First-principles data

formula & symmetry & system & method & remark & result & measured \\
\hline
Sr$_2$CdO$_3$ & I4/mmm, no. 139 & - & LDA & - & effective mass of electrons 0.30 m0 & - \\
4H-ZnS & P63mc & +1% biaxial strain in the (11-20) plane & PBEsol & - & photon energy at which the absorption coefficient reaches 10 μm⁻¹ 3.589 eV; 589 nm reflectivity 22.71 %; refractive index at 589 nm 2.820; extinction coefficient at 589 nm 0.059; refractive index at 193 nm 2.255; extinction coefficient at 193 nm 2.116 & unstrained ZnS (zincblende, F-43m): refractive index = 2.25 (at 10600 nm) \\
BaZn$_2$As$_2$ & P$\bar{3}$m1, no. 164 & - & HSE06 & - & calculated band gap E$_g$ 0.64 eV & BaZn2As2 (tetragonal ThCr2Si2-type (beta), I4/mmm): band gap = 0.23 eV (ceramic, four-probe dc conductivity) \\
Ni$_8$As$_2$P & C2/m, no. 12 & +1.6% biaxial strain in the (001) plane & r2SCAN & - & electronic density of states near the Fermi level (within about 0.4 eV) 0.534 states/eV per atom; strain energy 3.800 meV atom⁻¹; mean in-plane stress σ$_∥$ (positive = tensile) 3.286 GPa & - \\
SnGeP$_2$ & I$\bar{4}$2d, no. 122 & - & r2SCAN-L & - & volume 22.9 Å³/atom & - \\
VMnFe$_4$ & F$\bar{4}$3m, no. 216 & - & PBEsol & doubtful & elastic stiffness c44 119.7 GPa; highest spin magnetic moment among all atomic sites 3.204 μ_B; Voigt-Reuss-Hill Poisson ratio ν$_{VRH}$ 0.257; polycrystalline longitudinal elastic wave velocity v$_l$ 6.264 km/s; transverse wave speed c$_T$ in a polycrystalline solid 3.583 km/s; Debye temperature derived from elastic moduli 524.4 K & - \\
RbKCdO$_2$ & I4mm, no. 107 & - & PBEsol & - & compression modulus 30 GPa & - \\
Ca$_2$LaPt$_2$PdGa$_3$ & Amm2, no. 38 & - & HSE12 & - & volume 20.6 Å³/atom & - \\
Cu$_2$ZnSiO$_2$Se$_2$ & Fmm2, no. 42 & at 8 GPa & r2SCAN & - & volume 14.4 Å³/atom & - \\
10H-SiC & P3m1, no. 156 & - & r2SCAN & - & harmonic mean of the directional hole effective masses 0.605 m0 & SiC (α, P63mc): hole mass = 1 m_e (weighted average) \\
Si$_2$C$_3$ & C2/m, no. 12 & - & PBEsol+D3(BJ) & - & calculated band gap E$_g$ 0.66 eV & - \\
C$_{10}$H$_8$Br$_2$Cl$_2$N$_2$Pd & P$\bar{1}$, no. 2 & at 0.5 GPa & r2SCAN+D3(BJ) & - & lowest zone-center optical phonon frequency (negative if imaginary) 44.36 cm-1 & - \\
RhAu$_8$ & I4/mmm, no. 139 & +3% uniaxial strain along [001], other dimensions held & r2SCAN & - & average nearest-neighbour interatomic distance 2.840 Å; minimum first-shell coordination distance d$_{min}$ of Rh 2.850 Å; maximum first-shell bond length around rhodium 2.921 Å & - \\
TaAu$_6$Ni & P4/mmm, no. 123 & - & PET-OMat-S (machine-learned potential) & - & elastic stiffness c44 28.99 GPa; ω$_{max}$(Γ) of the simulation cell 154.7 cm-1; Voigt-Reuss-Hill Poisson ratio ν$_{VRH}$ 0.456; polycrystalline longitudinal elastic wave velocity v$_l$ 3.101 km/s; transverse wave speed c$_T$ in a polycrystalline solid 0.878 km/s; Debye temperature derived from elastic moduli 115.7 K & - \\
Sr$_2$GeO$_2$Te$_2$ & C2/m, no. 12 & at 1.5 GPa & B3PW91 & - & calculated direct band gap 1.891 eV & - \\
Ti$_2$Ag$_5$ & R$\bar{3}$m, no. 166 & at 3 GPa & MS-PBEl & - & electronic density of states near the Fermi level (within about 0.2 eV) 0.546 states/eV per atom & - \\
Pd$_5$Al & Cmmm, no. 65 & - & r2SCAN+SOC & doubtful: the average over energy may be far from the value at the Fermi level itself, and can even change the other way & electronic density of states near the Fermi level (within about 0.2 eV) 0.809 states/eV per atom & - \\
Co$_6$NiPd & Pm, no. 6 & - & HSE06 & - & calculated band gap E$_g$ 0.00 eV & - \\
Y$_3$Cu$_4$Al$_2$ & C2/m, no. 12 & - & LDA & - & lowest zone-center optical phonon frequency (negative if imaginary) 79.90 cm-1 & - \\
MgScIn$_6$ & P4/mmm, no. 123 & - & PBEsol & - & lowest zone-center optical phonon frequency (negative if imaginary) 55.16 cm-1 & - \\
Li4HF3 & Pm-3m & - & PET-MAD-S 1.6+D3(BJ) (machine-learned potential) & - & compression modulus 68 GPa & - \\
HgAsP & C2, no. 5 & - & PET-MAD-S 1.6 (machine-learned potential) & doubtful: it relaxed to a cell whose proportions differ from the given one's by over 8% & formation energy from the elements 0.08 eV/atom & - \\
La$_4$Y$_2$Ge$_3$Se$_3$ & P$\bar{1}$, no. 2 & - & PBEsol & - & electronic density of states near the Fermi level (within about 0.4 eV) 0.404 states/eV per atom; energy relative to the C2/m ordering 0.075 meV atom⁻¹ & - \\
MoWC$_2$ & P$\bar{6}$m2, no. 187 & on the lattice of NbMoC2 & HSEsol & - & elastic stiffness c33 918.5 GPa; elastic stiffness c44 286.1 GPa; Voigt-Reuss-Hill Poisson ratio ν$_{VRH}$ 0.194; polycrystalline longitudinal elastic wave velocity v$_l$ 7.643 km/s; transverse wave speed c$_T$ in a polycrystalline solid 4.708 km/s; Debye temperature derived from elastic moduli 705.0 K & - \\